CsCl-type ScRu was studied in PW91, where its volume equals 16.5 Å³ per atom. When it is measured, the volume is 16.43 Å³/atom (diffraction). Within PBE, TiWSi4 (Amm2) is found to have a density of states within about 0.2 eV of the Fermi level of 0.562 states/eV per atom.